Relaxed structures from a DFT study of interstitial Ni in Si2CN4 (Aea2)

They can include metastable forms and reference structures, such as a clean host or a free molecule. Learned potentials proposed many of the starting structures, and made any amorphous part.

A periodic cell (C24N96NiSi48, charge +1, atomic moments summing to 1 μB), relaxed in r2SCAN:
169
Lattice="0 -13.9259 0 0 0 -14.5487 10.9346 -6.963 -7.2743" pbc="T T T"
N 10.755 -8.145 -21.588
N 10.214 -17.111 -21.086
Si 7.65 -18.11 -19.407
Si 10.349 -16.718 -19.416
Si 8.725 -9.817 -19.403
N 10.642 -15.045 -19.2
C 8.222 -6.998 -19.153
N 8.428 -8.185 -19.098
N 8.027 -5.809 -19.146
N 8.859 -17.124 -18.654
N 7.501 -10.772 -18.654
N 10.228 -10.241 -18.647
Si 8.702 -16.788 -16.968
Si 7.659 -11.139 -16.977
Si 4.925 -9.804 -17.002
Si 10.405 -9.823 -16.98
Si 5.972 -4.174 -16.976
N 5.294 -8.176 -16.757
N 10.809 -8.194 -16.764
C 5.427 -6.979 -16.753
N 8.332 -15.163 -16.688
C 8.171 -13.968 -16.734
N 8.014 -12.772 -16.72
N 5.549 -5.781 -16.681
N 7.491 -17.77 -16.223
N 10.218 -17.16 -16.224
N 6.148 -10.749 -16.231
N 3.408 -10.156 -16.243
N 8.897 -10.187 -16.228
N 4.775 -3.166 -16.24
Si 4.945 -16.683 -14.582
Si 5.972 -11.074 -14.553
Si 8.74 -9.827 -14.551
Si 3.267 -9.731 -14.591
Si 7.617 -18.123 -14.542
Si 10.369 -16.804 -14.546
Si 0.528 -11.095 -14.54
N 2.916 -8.053 -14.456
Si 2.237 -4.088 -14.521
N 10.712 -15.173 -14.276
N 5.396 -15.076 -14.345
C 10.931 -13.99 -14.332
C 0.032 -13.919 -14.295
C 5.453 -13.872 -14.328
N 8.409 -8.19 -14.302
C 8.154 -7.013 -14.296
N 0.255 -12.734 -14.212
N 5.508 -12.669 -14.248
C 2.822 -6.879 -14.248
N 7.89 -5.836 -14.225
N 2.744 -5.672 -13.984
N 6.109 -17.693 -13.803
N 8.857 -17.18 -13.801
N 7.497 -10.769 -13.803
N 2.029 -10.625 -13.801
N 10.248 -10.222 -13.805
N 4.776 -10.052 -13.811
N 0.696 -3.775 -13.811
N 3.413 -3.033 -13.816
Si 8.685 -16.824 -12.127
Si 7.645 -11.161 -12.132
Si 2.206 -10.958 -12.125
Si 10.409 -9.861 -12.125
Si 4.955 -9.714 -12.131
Si 0.563 -4.123 -12.141
Si 5.905 -4.097 -12.131
Si 3.278 -2.641 -12.142
Ni 3.048 -5.677 -11.95
N 2.898 -14.955 -11.875
C 8.114 -14.006 -11.896
C 2.768 -13.756 -11.884
N 7.942 -12.81 -11.888
N 10.769 -8.233 -11.863
N 5.42 -8.079 -11.894
C 10.929 -7.038 -11.905
C 0.105 -6.949 -11.926
C 5.277 -6.885 -11.933
N 0.569 -5.819 -11.878
N 5.143 -5.657 -11.911
N 8.273 -15.203 -11.848
N 2.64 -12.562 -11.829
N 7.455 -17.822 -11.396
N 10.206 -17.183 -11.385
N 4.78 -16.952 -11.372
N 6.14 -10.716 -11.383
N 0.682 -10.646 -11.381
N 8.892 -10.231 -11.382
N 3.415 -9.964 -11.377
N 2.06 -3.636 -11.397
N 2.752 -5.719 -9.861
Si 7.621 -18.136 -9.706
Si 10.371 -16.805 -9.715
Si 4.942 -16.687 -9.673
Si 0.525 -11.108 -9.726
Si 5.982 -11.08 -9.704
Si 8.743 -9.837 -9.714
Si 3.262 -9.726 -9.674
Si 2.229 -4.071 -9.727
N 0.213 -12.765 -9.552
C 2.815 -6.913 -9.578
N 10.723 -15.171 -9.471
C 10.919 -13.983 -9.455
N 5.555 -12.692 -9.457
N 8.384 -8.207 -9.475
C 8.16 -7.024 -9.474
C 0.037 -0.034 -9.542
C 5.437 -13.889 -9.418
N 7.928 -5.841 -9.416
N 5.31 -15.085 -9.312
N 2.903 -8.082 -9.319
N 6.122 -17.72 -8.958
N 8.857 -17.178 -8.971
N 7.507 -10.776 -8.957
N 2.034 -10.71 -8.969
N 10.257 -10.187 -8.954
N 0.707 -3.835 -8.966
N 4.781 -10.092 -8.949
N 3.421 -3.147 -8.932
Si 8.695 -16.782 -7.302
Si 2.189 -11.118 -7.297
Si 7.67 -11.137 -7.281
Si 4.933 -9.79 -7.255
Si 10.396 -9.778 -7.29
Si 0.546 -4.203 -7.283
Si 5.967 -4.162 -7.279
Si 3.249 -2.821 -7.245
N 8.294 -15.157 -7.073
C 8.177 -13.958 -7.068
N 2.574 -12.747 -7.091
N 0.228 -5.843 -7.066
C 2.711 -13.942 -7.048
N 8.066 -12.757 -7.003
C 5.436 -6.98 -7.016
N 5.549 -5.78 -7.041
N 2.842 -15.138 -6.95
N 5.315 -8.178 -6.934
N 7.491 -17.753 -6.536
N 0.672 -10.794 -6.537
N 6.15 -10.783 -6.538
N 3.406 -10.164 -6.534
N 8.886 -10.155 -6.534
N 2.052 -3.836 -6.526
N 4.77 -3.179 -6.52
Si 0.508 -11.173 -4.863
Si 5.991 -11.146 -4.862
Si 3.242 -9.828 -4.854
Si 4.927 -16.772 -4.84
Si 2.206 -4.198 -4.847
C 5.465 -13.964 -4.599
N 0.153 -12.805 -4.616
N 5.632 -12.771 -4.599
N 2.868 -8.209 -4.568
C 2.732 -7.013 -4.608
N 2.598 -5.815 -4.586
N 5.301 -15.156 -4.535
N 6.137 -17.758 -4.105
N 2.02 -10.799 -4.11
N 4.764 -10.188 -4.118
N 0.691 -3.861 -4.088
N 3.409 -3.212 -4.102
Si 2.187 -11.142 -2.431
Si 0.543 -4.211 -2.407
Si 3.25 -2.844 -2.433
N 2.819 -15.161 -2.159
C 2.701 -13.96 -2.187
N 2.576 -12.761 -2.15
N 0.186 -5.832 -2.098
N 0.672 -10.782 -1.678
N 2.073 -3.859 -1.662

A periodic cell (C12N48NiSi24, charge +2, atomic moments summing to 1.9 μB), relaxed in r2SCAN with forces of up to 0.31 eV/Å left:
85
Lattice="10.9346 0 0 5.4673 -6.963 -7.2743 5.4673 6.963 -7.2743" pbc="T T T"
C 10.866 -0.013 -14.253
C 16.389 -0.026 -14.321
N 13.787 -1.161 -11.908
C 19.038 -0.15 -11.863
C 13.691 0.038 -11.883
N 19.171 -1.339 -11.847
N 18.888 1.052 -11.812
N 13.604 1.24 -11.797
Si 7.616 -4.18 -9.683
Si 13.14 -4.092 -9.682
Si 10.372 -2.837 -9.71
Si 15.858 -2.761 -9.669
Si 11.458 2.8 -9.711
Si 16.908 2.867 -9.686
Si 8.724 4.08 -9.725
Si 14.18 4.206 -9.685
N 10.685 -1.193 -9.47
C 10.885 -0.003 -9.472
C 16.396 0.045 -9.492
N 16.487 1.248 -9.54
N 16.302 -1.153 -9.39
N 11.078 1.189 -9.412
N 11.606 -3.784 -8.954
N 17.038 -3.814 -8.95
N 8.863 -3.247 -8.951
N 12.968 3.19 -8.965
N 10.23 3.798 -8.971
N 14.307 -3.038 -8.925
N 7.5 3.186 -8.942
N 15.706 3.847 -8.945
Si 5.968 -4.171 -7.268
Si 11.446 -4.183 -7.298
Si 8.706 -2.846 -7.281
Si 7.663 2.794 -7.265
Si 13.104 2.794 -7.303
Si 10.379 4.125 -7.279
Si 14.181 -2.809 -7.23
Si 15.858 4.13 -7.246
C 8.203 -0.027 -7.055
N 13.414 1.097 -7.13
N 8.037 1.166 -7.059
N 5.57 -5.781 -6.971
N 11.095 -5.797 -6.991
N 8.381 -1.219 -6.986
N 10.742 5.748 -7.042
C 13.566 -0.058 -6.889
N 5.217 5.759 -6.923
N 12.98 -3.858 -6.538
N 7.494 -3.818 -6.533
N 10.231 -3.214 -6.536
N 15.713 -3.151 -6.533
N 13.679 -1.252 -6.549
N 6.147 3.147 -6.524
N 11.599 3.147 -6.532
N 14.352 3.666 -6.517
N 8.878 3.764 -6.519
Si 13.129 -4.321 -4.89
Si 7.683 -4.14 -4.853
Si 4.971 -2.83 -4.863
Si 10.366 -2.817 -4.887
Si 11.396 2.848 -4.85
Si 8.712 4.179 -4.853
Si 6.017 2.797 -4.843
Si 14.171 4.016 -4.844
N 11.004 -1.2 -4.709
C 10.883 0.031 -4.694
Ni 12.942 -1.778 -4.606
C 5.471 -0.024 -4.58
N 5.701 1.156 -4.58
N 10.88 1.218 -4.62
N 5.214 -1.205 -4.515
N 3.409 -3.267 -4.161
N 6.16 -3.804 -4.108
N 11.683 -3.676 -4.1
N 8.877 -3.106 -4.102
N 12.945 3.024 -4.109
N 7.515 3.202 -4.087
N 4.755 3.713 -4.1
N 10.233 3.846 -4.079
N 2.653 -1.253 -2.71
C 2.582 -0.06 -2.378
N 8.324 -1.134 -2.169
C 8.225 0.07 -2.165
N 2.468 1.098 -2.121
N 8.138 1.273 -2.105

A periodic cell (C24N96NiSi48), relaxed in r2SCAN:
169
Lattice="0 -13.9259 0 0 0 -14.5487 10.9346 -6.963 -7.2743" pbc="T T T"
N 10.759 -8.156 -21.565
C 10.919 -6.961 -21.591
N 10.251 -17.101 -21.079
Si 7.673 -18.077 -19.402
Si 10.407 -16.743 -19.403
Si 8.728 -9.788 -19.401
C 8.2 -6.969 -19.161
N 10.773 -15.116 -19.133
N 8.352 -8.165 -19.131
N 8.048 -5.774 -19.13
N 8.891 -17.105 -18.656
N 7.516 -10.762 -18.654
N 10.245 -10.14 -18.65
Si 8.737 -16.75 -16.979
Si 7.673 -11.115 -16.976
Si 4.935 -9.802 -16.983
Si 10.402 -9.785 -16.973
Si 6.005 -4.163 -16.975
N 8.357 -15.129 -16.702
C 8.204 -13.934 -16.734
N 8.05 -12.739 -16.705
N 5.286 -8.171 -16.711
N 10.781 -8.163 -16.706
C 5.457 -6.979 -16.736
N 5.627 -5.785 -16.7
N 7.521 -17.723 -16.232
N 10.253 -17.106 -16.231
N 6.161 -10.753 -16.229
N 3.436 -10.199 -16.235
N 8.889 -10.145 -16.226
N 4.782 -3.193 -16.228
Si 7.68 -18.071 -14.554
Si 10.414 -16.753 -14.554
Si 4.94 -16.741 -14.561
Si 5.992 -11.098 -14.552
Si 3.261 -9.796 -14.569
Si 2.174 -4.164 -14.552
Si 0.535 -11.11 -14.55
Si 8.729 -9.787 -14.55
N 2.764 -8.195 -14.451
N 5.228 -15.103 -14.297
N 10.784 -15.13 -14.283
C 5.415 -13.912 -14.322
N 0.144 -12.731 -14.28
N 5.59 -12.72 -14.287
N 8.357 -8.161 -14.285
C 8.185 -6.968 -14.308
N 8.015 -5.775 -14.274
C 2.872 -7.001 -14.206
N 2.491 -5.802 -14.201
N 6.184 -17.655 -13.799
N 8.903 -17.116 -13.803
N 2.053 -10.767 -13.804
N 7.511 -10.757 -13.804
N 10.245 -10.15 -13.802
N 4.781 -10.117 -13.809
N 0.681 -3.769 -13.797
N 3.446 -3.263 -13.78
Ni 4.007 -5.789 -13.095
Si 8.74 -16.757 -12.128
Si 2.211 -11.098 -12.126
Si 7.659 -11.118 -12.127
Si 10.4 -9.796 -12.125
Si 4.942 -9.745 -12.129
C 5.193 -6.954 -12.089
Si 0.53 -4.14 -12.121
Si 6.005 -4.114 -12.128
Si 3.268 -2.813 -12.116
N 5.505 -5.732 -11.957
N 2.875 -15.117 -11.912
N 8.348 -15.137 -11.86
C 2.733 -13.918 -11.91
C 8.19 -13.942 -11.893
N 2.589 -12.725 -11.854
N 8.029 -12.748 -11.867
N 10.774 -8.173 -11.856
C 0.003 -6.959 -11.888
C 10.929 -6.978 -11.893
N 0.164 -5.764 -11.855
N 5.391 -8.146 -11.816
N 7.521 -17.732 -11.377
N 10.253 -17.116 -11.379
N 6.142 -10.758 -11.386
N 0.69 -10.748 -11.381
N 8.886 -10.158 -11.378
N 3.421 -10.119 -11.381
N 2.046 -3.774 -11.37
N 4.794 -3.134 -11.37
Si 7.667 -18.087 -9.698
Si 10.407 -16.764 -9.702
Si 4.94 -16.732 -9.687
Si 0.535 -11.112 -9.707
Si 5.992 -11.102 -9.708
Si 3.264 -9.775 -9.703
Si 8.732 -9.794 -9.704
Si 2.205 -4.144 -9.697
C 10.928 -13.944 -9.46
C 2.732 -6.963 -9.461
C 8.191 -6.982 -9.466
N 2.591 -5.766 -9.452
C 0.002 -0.005 -9.465
N 5.309 -15.113 -9.397
N 10.759 -15.136 -9.438
C 5.46 -13.918 -9.442
N 0.158 -12.736 -9.438
N 5.611 -12.723 -9.422
N 2.87 -8.159 -9.407
N 8.377 -8.171 -9.42
N 8.008 -5.791 -9.447
N 6.155 -17.712 -8.951
N 8.892 -17.129 -8.954
N 2.051 -10.758 -8.959
N 7.511 -10.757 -8.957
N 10.249 -10.155 -8.953
N 4.78 -10.132 -8.956
N 0.688 -3.792 -8.952
N 3.421 -3.173 -8.948
Si 8.735 -16.755 -7.281
Si 2.208 -11.116 -7.284
Si 7.667 -11.117 -7.282
Si 4.936 -9.786 -7.279
Si 10.391 -9.779 -7.28
Si 0.53 -4.152 -7.277
Si 5.999 -4.152 -7.275
Si 3.264 -2.825 -7.27
N 2.886 -15.13 -6.995
N 8.353 -15.131 -7.024
C 2.734 -13.935 -7.034
C 8.199 -13.936 -7.05
N 2.58 -12.74 -7.01
N 8.044 -12.741 -7.015
N 5.314 -8.164 -6.999
C 0.005 -6.972 -7.04
C 5.468 -6.97 -7.036
N 0.159 -5.777 -7.01
N 5.622 -5.774 -7.009
N 7.517 -17.721 -6.529
N 0.694 -10.761 -6.533
N 6.152 -10.76 -6.532
N 3.422 -10.149 -6.531
N 8.882 -10.147 -6.529
N 2.046 -3.799 -6.527
N 4.78 -3.185 -6.525
Si 0.533 -11.124 -4.859
Si 6.001 -11.121 -4.857
Si 3.265 -9.799 -4.854
Si 2.2 -4.165 -4.852
Si 4.936 -16.759 -4.848
N 5.303 -15.134 -4.576
C 5.465 -13.94 -4.611
N 0.148 -12.746 -4.594
N 5.626 -12.745 -4.585
N 2.88 -8.179 -4.579
C 2.726 -6.984 -4.613
N 2.57 -5.789 -4.586
N 6.157 -17.726 -4.102
N 2.05 -10.776 -4.109
N 4.784 -10.152 -4.112
N 0.684 -3.803 -4.103
N 3.421 -3.201 -4.101
Si 2.202 -11.137 -2.434
Si 0.525 -4.167 -2.429
Si 3.264 -2.846 -2.427
C 2.709 -13.963 -2.191
N 2.546 -12.771 -2.173
N 0.153 -5.787 -2.15
N 2.867 -15.158 -2.147
N 0.693 -10.763 -1.68
N 2.048 -3.822 -1.677

A periodic cell (C12N48NiSi24, charge -2), relaxed in r2SCAN with forces of up to 0.23 eV/Å left:
85
Lattice="10.9346 0 0 5.4673 -6.963 -7.2743 5.4673 6.963 -7.2743" pbc="T T T"
C 16.436 0.004 -14.299
C 21.148 0.099 -13.679
C 19.966 0.084 -12.579
N 19.505 1.265 -12.262
N 19.551 -1.054 -12.058
N 13.85 -1.212 -11.86
C 13.696 -0.017 -11.873
N 13.548 1.179 -11.809
Si 13.156 -4.127 -9.677
Si 10.384 -2.844 -9.669
Si 15.891 -2.788 -9.669
Si 11.511 2.805 -9.677
Si 17.005 2.866 -9.685
Si 8.802 4.245 -9.701
Si 14.257 4.155 -9.688
Si 7.625 -4.23 -9.631
N 16.215 -1.132 -9.488
N 10.713 -1.205 -9.355
C 10.948 -0.023 -9.422
C 16.425 0.055 -9.442
N 11.199 1.158 -9.416
N 16.614 1.244 -9.332
N 11.634 -3.787 -8.937
N 17.063 -3.74 -8.872
N 8.891 -3.265 -8.911
N 14.36 -3.136 -8.94
N 13.039 3.178 -8.936
N 7.57 3.256 -8.933
N 10.299 3.753 -8.919
N 15.785 3.871 -8.938
Si 11.49 -4.13 -7.254
Si 8.705 -2.861 -7.25
Si 14.204 -2.775 -7.257
Si 7.691 2.855 -7.272
Si 10.448 4.142 -7.258
Si 5.898 -4.204 -7.193
Si 13.193 2.851 -7.25
Si 15.896 4.3 -7.239
N 13.79 -1.156 -7.057
C 8.166 -0.01 -7.06
N 11.15 -5.768 -6.999
N 8.332 -1.208 -7.029
C 13.665 0.038 -7.035
N 7.995 1.188 -7.04
N 13.526 1.229 -6.958
N 10.786 5.775 -6.99
N 5.256 5.966 -6.995
N 5.33 -5.738 -6.837
N 7.483 -3.824 -6.492
N 12.973 -3.706 -6.524
N 10.239 -3.197 -6.505
N 15.728 -3.045 -6.512
N 11.677 3.204 -6.493
N 6.203 3.297 -6.51
N 8.947 3.749 -6.496
N 14.413 3.773 -6.518
Si 13.311 -4.246 -4.89
Si 6.018 2.856 -4.851
Si 14.256 4.273 -4.852
Si 7.696 -4.159 -4.825
Si 10.486 -2.865 -4.832
Si 4.972 -2.785 -4.825
Si 11.542 2.83 -4.814
Si 8.775 4.123 -4.829
N 5.643 1.218 -4.673
N 5.483 -1.186 -4.576
N 10.846 -1.218 -4.587
C 5.548 0.015 -4.642
C 11.014 -0.02 -4.616
N 11.166 1.179 -4.612
N 11.716 -3.862 -4.112
N 6.192 -3.781 -4.073
N 8.949 -3.203 -4.084
N 3.471 -3.148 -4.084
N 7.545 3.168 -4.086
N 4.81 3.778 -4.062
N 10.284 3.768 -4.071
N 13.037 3.226 -4.046
N 3.247 -1.055 -2.362
N 8.347 -1.186 -2.2
C 8.222 0.013 -2.191
N 8.079 1.21 -2.138
C 2.402 -0.221 -1.894
N 2.231 1.089 -1.925
Ni 1.036 0.17 -0.789

A periodic cell (C12N48NiSi24, charge -2), relaxed in r2SCAN with forces of up to 0.16 eV/Å left:
85
Lattice="10.9346 0 0 5.4673 -6.963 -7.2743 5.4673 6.963 -7.2743" pbc="T T T"
C 16.392 -0.003 -14.336
C 11.191 0.085 -14.125
Ni 12.348 -0.69 -13.064
C 13.516 0.131 -12.055
N 19.304 -1.196 -11.86
C 19.139 -0.003 -11.901
N 18.955 1.188 -11.867
N 13.849 -1.129 -11.721
N 13.909 1.275 -11.567
Si 7.643 -4.134 -9.713
Si 13.131 -4.131 -9.714
Si 10.388 -2.83 -9.706
Si 15.858 -2.801 -9.718
Si 11.487 2.797 -9.707
Si 16.93 2.822 -9.693
Si 8.743 4.14 -9.706
Si 14.209 4.174 -9.704
N 10.711 -1.192 -9.456
C 10.922 -0.006 -9.457
C 16.405 0.013 -9.453
N 16.194 -1.171 -9.431
N 11.105 1.183 -9.368
N 16.654 1.19 -9.387
N 17.097 -3.727 -8.962
N 7.522 3.186 -8.953
N 12.985 3.2 -8.954
N 10.257 3.773 -8.964
N 15.714 3.784 -8.958
N 11.62 -3.763 -8.945
N 8.885 -3.208 -8.947
N 14.353 -3.186 -8.947
N 16.204 -5.793 -7.385
Si 5.941 -4.262 -7.31
Si 11.454 -4.14 -7.275
Si 8.673 -2.888 -7.261
Si 14.212 -2.832 -7.272
Si 7.674 2.802 -7.273
Si 13.145 2.829 -7.284
Si 10.391 4.135 -7.282
Si 15.902 4.209 -7.273
C 8.181 -0.044 -7.06
C 13.666 -0.005 -7.056
N 8.098 1.162 -7.057
N 11.094 -5.772 -7.044
N 8.27 -1.249 -7.01
N 13.826 -1.199 -7.01
N 13.498 1.189 -7.035
N 10.775 5.765 -7.041
N 5.368 5.761 -6.947
N 6.134 3.094 -6.552
N 7.493 -3.909 -6.526
N 12.968 -3.777 -6.523
N 10.221 -3.188 -6.528
N 15.725 -3.179 -6.531
N 11.621 3.18 -6.534
N 8.887 3.78 -6.524
N 14.365 3.774 -6.534
Si 4.97 -2.864 -4.859
Si 10.39 -2.803 -4.854
Si 6.009 2.799 -4.865
Si 11.446 2.844 -4.852
Si 14.209 4.139 -4.87
Si 7.744 -4.245 -4.816
Si 13.129 -4.144 -4.85
Si 8.688 4.268 -4.841
N 10.872 -1.19 -4.662
C 10.971 0.012 -4.651
N 5.351 -1.235 -4.551
C 5.493 -0.036 -4.597
N 5.633 1.162 -4.579
N 11.088 1.209 -4.597
N 6.168 -3.853 -4.112
N 11.613 -3.779 -4.1
N 3.433 -3.192 -4.108
N 8.854 -3.043 -4.126
N 7.513 3.175 -4.112
N 12.975 3.19 -4.118
N 4.771 3.746 -4.102
N 10.231 3.798 -4.115
N 2.93 -1.188 -2.195
C 2.726 0.001 -2.222
C 8.192 0.013 -2.155
N 2.541 1.191 -2.224
N 7.963 1.193 -2.199
N 8.382 -1.174 -2.068

A periodic cell (C12N48NiSi24, charge -3, atomic moments summing to 0.5 μB), relaxed in r2SCAN with forces of up to 0.29 eV/Å left:
85
Lattice="10.9346 0 0 5.4673 -6.963 -7.2743 5.4673 6.963 -7.2743" pbc="T T T"
C 10.928 0.006 -14.381
C 17.287 -0.084 -13.57
C 18.427 0.008 -12.603
N 18.914 1.204 -12.12
N 19.197 -0.988 -11.998
C 13.641 -0.006 -11.86
N 13.379 1.169 -11.917
N 13.897 -1.179 -11.744
Ni 9.312 0.353 -10.978
C 10.55 -0.165 -9.813
Si 13.092 -4.204 -9.704
Si 7.708 -4.075 -9.72
Si 15.862 -2.861 -9.717
Si 10.471 -2.735 -9.651
N 10.672 1.159 -9.747
Si 11.333 2.716 -9.704
Si 16.954 2.817 -9.702
Si 14.127 4.036 -9.682
Si 8.762 4.178 -9.672
N 16.228 -1.215 -9.521
C 16.44 -0.028 -9.524
N 16.642 1.162 -9.459
N 11.074 -1.204 -9.223
N 14.353 -3.255 -8.965
N 12.923 3.016 -8.96
N 11.578 -3.917 -8.946
N 17.107 -3.775 -8.95
N 8.893 -3.097 -8.947
N 7.509 3.234 -8.921
N 15.668 3.711 -8.949
N 10.275 3.871 -8.902
Si 5.997 -4.13 -7.276
Si 8.755 -2.792 -7.268
Si 14.196 -2.8 -7.31
Si 13.1 2.778 -7.25
Si 15.818 4.139 -7.288
Si 11.483 -4.321 -7.219
N 14.078 -1.126 -7.198
Si 7.7 2.899 -7.243
Si 10.559 4.325 -7.178
N 16.217 5.779 -7.151
C 13.81 0.035 -7.072
N 5.667 -5.77 -7.045
N 8.389 -1.145 -6.97
C 8.23 0.053 -7.005
N 8.053 1.251 -6.959
N 13.615 1.21 -6.883
N 11.323 -5.888 -6.796
N 11.3 5.663 -6.619
N 7.495 -3.738 -6.526
N 12.927 -3.573 -6.527
N 10.22 -3.265 -6.519
N 15.7 -3.191 -6.527
N 11.556 2.982 -6.538
N 6.144 3.233 -6.515
N 14.305 3.817 -6.546
N 8.91 3.9 -6.522
Si 7.617 -4.143 -4.856
Si 13.112 -4.15 -4.908
Si 10.37 -2.86 -4.862
Si 14.121 4.359 -4.878
Si 4.903 -2.802 -4.847
Si 11.488 2.774 -4.844
Si 5.927 2.91 -4.831
Si 8.737 4.157 -4.838
N 10.62 -1.189 -4.659
N 5.247 -1.138 -4.661
C 10.93 -0.027 -4.579
C 5.397 0.062 -4.649
N 5.544 1.26 -4.595
N 11.236 1.134 -4.432
N 6.141 -3.719 -4.089
N 11.621 -3.717 -4.074
N 3.402 -3.169 -4.082
N 8.866 -3.244 -4.086
N 7.477 3.2 -4.102
N 12.976 3.252 -4.107
N 10.221 3.687 -4.092
N 4.731 3.915 -4.099
N 8.068 1.114 -2.296
N 8.26 -1.292 -2.151
N 2.874 -1.145 -2.183
C 8.152 -0.089 -2.233
C 2.772 0.058 -2.207
N 2.655 1.259 -2.19

A periodic cell (C24N96NiSi48, charge -3, atomic moments summing to 0.8 μB), relaxed in r2SCAN:
169
Lattice="0 -13.9259 0 0 0 -14.5487 10.9346 -6.963 -7.2743" pbc="T T T"
N 10.846 -19.662 -21.549
N 10.662 -8.06 -21.549
N 10.263 -17.041 -21.091
Si 7.674 -18.071 -19.407
Si 10.424 -16.746 -19.413
Si 8.756 -9.768 -19.416
C 10.921 -13.916 -19.152
C 8.202 -6.962 -19.162
N 10.759 -15.11 -19.101
N 8.343 -8.158 -19.106
N 8.024 -5.77 -19.124
N 8.892 -17.104 -18.659
N 7.526 -10.737 -18.659
N 10.258 -10.136 -18.646
Si 8.742 -16.759 -16.984
Si 7.677 -11.11 -16.989
Si 4.921 -9.815 -16.969
Si 10.419 -9.783 -16.976
Si 5.995 -4.159 -16.977
C 8.213 -13.935 -16.751
N 8.368 -15.13 -16.703
N 8.065 -12.739 -16.737
N 5.326 -8.187 -16.707
N 10.77 -8.161 -16.675
C 5.489 -6.993 -16.744
N 5.662 -5.8 -16.723
N 2.99 -15.09 -16.408
N 7.523 -17.727 -16.233
N 10.255 -17.112 -16.232
N 6.164 -10.771 -16.233
N 3.418 -10.175 -16.238
N 8.898 -10.154 -16.227
N 4.793 -3.212 -16.224
C 2.549 -13.877 -16.133
Si 7.671 -18.076 -14.555
Si 4.93 -16.773 -14.555
Si 10.406 -16.755 -14.56
Si 0.5 -11.179 -14.554
Si 5.999 -11.14 -14.556
Si 3.24 -9.826 -14.564
Si 8.738 -9.795 -14.554
Si 2.2 -4.152 -14.557
N 5.366 -15.16 -14.264
N 10.775 -15.122 -14.295
Ni 2.189 -14.374 -14.344
C 5.506 -13.964 -14.306
C 0.402 -13.901 -14.309
N 5.707 -12.775 -14.287
N 2.932 -8.175 -14.316
N 8.372 -8.166 -14.29
C 2.733 -6.986 -14.342
C 8.219 -6.971 -14.322
N 2.54 -5.796 -14.31
N 8.068 -5.776 -14.294
N 6.163 -17.74 -13.803
N 8.89 -17.108 -13.807
N 2.023 -10.749 -13.819
N 7.515 -10.748 -13.804
N 4.776 -10.182 -13.815
N 10.251 -10.15 -13.798
N 0.688 -3.781 -13.81
N 3.447 -3.245 -13.797
C 2.582 -13.961 -12.464
Si 2.202 -11.251 -12.162
Si 8.727 -16.752 -12.127
Si 7.669 -11.101 -12.126
Si 4.905 -9.82 -12.139
Si 10.408 -9.778 -12.121
Si 5.982 -4.154 -12.125
Si 0.549 -4.133 -12.14
Si 3.236 -2.738 -12.134
C 10.926 -20.878 -11.905
N 8.349 -15.12 -11.881
C 8.198 -13.925 -11.902
N 8.053 -12.729 -11.867
N 5.296 -8.184 -11.888
N 10.769 -8.148 -11.882
C 5.462 -6.989 -11.91
N 0.138 -5.756 -11.857
N 5.635 -5.795 -11.875
N 2.884 -15.095 -11.836
N 2.554 -12.816 -11.814
N 7.507 -17.714 -11.379
N 10.239 -17.094 -11.381
N 6.156 -10.752 -11.378
N 0.693 -10.746 -11.383
N 3.403 -10.176 -11.396
N 8.892 -10.141 -11.378
N 2.059 -3.812 -11.379
N 4.771 -3.195 -11.38
Si 7.665 -18.059 -9.697
Si 10.419 -16.752 -9.693
Si 4.92 -16.734 -9.72
Si 0.544 -11.123 -9.727
Si 6.001 -11.109 -9.701
Si 3.256 -9.811 -9.735
Si 8.747 -9.769 -9.695
Si 2.211 -4.149 -9.714
N 10.741 -15.103 -9.465
C 5.467 -13.925 -9.459
C 10.908 -13.909 -9.481
N 2.895 -8.173 -9.457
N 8.313 -8.152 -9.483
C 2.734 -6.978 -9.475
C 8.181 -6.955 -9.48
N 5.321 -15.12 -9.413
N 0.132 -12.733 -9.401
N 5.646 -12.733 -9.421
N 2.574 -5.782 -9.423
N 8.012 -5.763 -9.447
C 0 -0.004 -9.448
N 6.148 -17.695 -8.952
N 8.882 -17.09 -8.96
N 7.518 -10.738 -8.957
N 4.774 -10.144 -8.959
N 10.254 -10.112 -8.951
N 2.04 -10.744 -8.944
N 0.698 -3.792 -8.942
N 3.427 -3.197 -8.937
Si 8.748 -16.74 -7.277
Si 2.204 -11.098 -7.275
Si 7.693 -11.085 -7.277
Si 4.931 -9.774 -7.285
Si 10.445 -9.653 -7.267
Si 0.549 -4.141 -7.265
Si 6 -4.121 -7.276
Si 3.27 -2.818 -7.27
C 8.175 -13.92 -7.055
C 5.457 -6.946 -7.055
N 2.892 -15.115 -7.016
N 8.316 -15.116 -7.03
C 2.737 -13.919 -7.044
N 2.583 -12.725 -7.009
N 8.022 -12.724 -7.021
N 5.294 -8.14 -7.035
C 0.009 -6.966 -7.042
N 0.175 -5.772 -7.002
N 5.613 -5.751 -7.017
N 7.515 -17.702 -6.529
N 0.689 -10.742 -6.526
N 6.165 -10.721 -6.535
N 3.422 -10.129 -6.523
N 8.911 -10.142 -6.529
N 2.054 -3.776 -6.504
N 4.78 -3.168 -6.508
Si 6.009 -11.091 -4.861
Si 4.931 -16.726 -4.825
Si 0.538 -11.093 -4.842
Si 3.257 -9.783 -4.835
Si 2.221 -4.105 -4.812
N 5.373 -15.113 -4.596
C 5.497 -13.915 -4.625
N 0.123 -12.718 -4.624
N 5.656 -12.721 -4.615
N 2.919 -8.134 -4.594
C 2.763 -6.937 -4.608
N 2.613 -5.74 -4.572
N 6.153 -17.718 -4.105
N 2.037 -10.731 -4.098
N 4.786 -10.137 -4.109
N 0.687 -3.777 -4.095
N 3.414 -3.109 -4.072
Si 2.201 -11.226 -2.414
Si 0.538 -4.121 -2.406
Si 3.259 -2.695 -2.358
N 2.589 -12.825 -2.342
N 0.129 -5.751 -2.175
N 0.688 -10.739 -1.686
N 2.062 -3.802 -1.69
